{"compound": "magnesium antimonide", "space_group": "P-3m1, no. 164", "system": "uniaxial [0001] strain of +0.5%", "method": "PET-OMat-S (machine-learned potential)", "atomic volume [Å³/atom]": 26.6, "observed": "unstrained Mg3Sb2 (P-3m1): volume = 26.18 Å³/atom (diffraction)"}
{"compound": "PtPdCr6N2", "space_group": "Fm-3m, no. 225", "method": "r²SCAN", "atomic volume [Å³/atom]": 11.0}
{"compound": "lanthanum ditelluride", "space_group": "Pmmn, no. 59", "method": "PBEsol", "atomic volume [Å³/atom]": 30.7, "observed": "LaTe2 (P4/nmm): volume = 31.74 Å³/atom (diffraction)"}
{"compound": "FeCuSrB2", "space_group": "I-4m2, no. 119", "method": "HISS", "remark": "doubtful", "atomic volume [Å³/atom]": 15.2}
{"compound": "Mg2CdZn2O5", "space_group": "R-3m", "system": "-0.75% uniaxial strain along [1-100]", "method": "BEEF-vdW", "atomic volume [Å³/atom]": 10.7}
{"compound": "NaCl-type gallium(III) nitride", "system": "-2% (111) biaxial strain", "method": "GFN1-xTB (tight binding)", "atomic volume [Å³/atom]": 10.7, "observed": "unstrained GaN (P63mc): volume = 11.52 Å³/atom (diffraction)"}
{"compound": "Al2Cu2Se3S", "space_group": "C2, no. 5", "method": "r2SCAN+SOC", "atomic volume [Å³/atom]": 20.7}
{"compound": "K2NaPO4", "space_group": "I-4", "method": "LDA", "atomic volume [Å³/atom]": 14.5}
{"compound": "ordered Si0.25Ge0.75O2", "space_group": "P2/m, no. 10", "method": "PET-MAD-S 1.6 (machine-learned potential)", "atomic volume [Å³/atom]": 8.9}
{"compound": "ZnAgHf4N2", "space_group": "P-6m2, no. 187", "method": "MS-PBEl", "atomic volume [Å³/atom]": 15.7}
{"compound": "cubic rubidium zinc fluoride", "method": "AFQMC", "atomic volume [Å³/atom]": 13.8, "observed": "RbZnF3 (P63/mmc): volume = 14.50 Å³/atom (diffraction)"}
{"compound": "InCuGeO4", "space_group": "I-4, no. 82", "method": "PBEsol", "atomic volume [Å³/atom]": 14.5}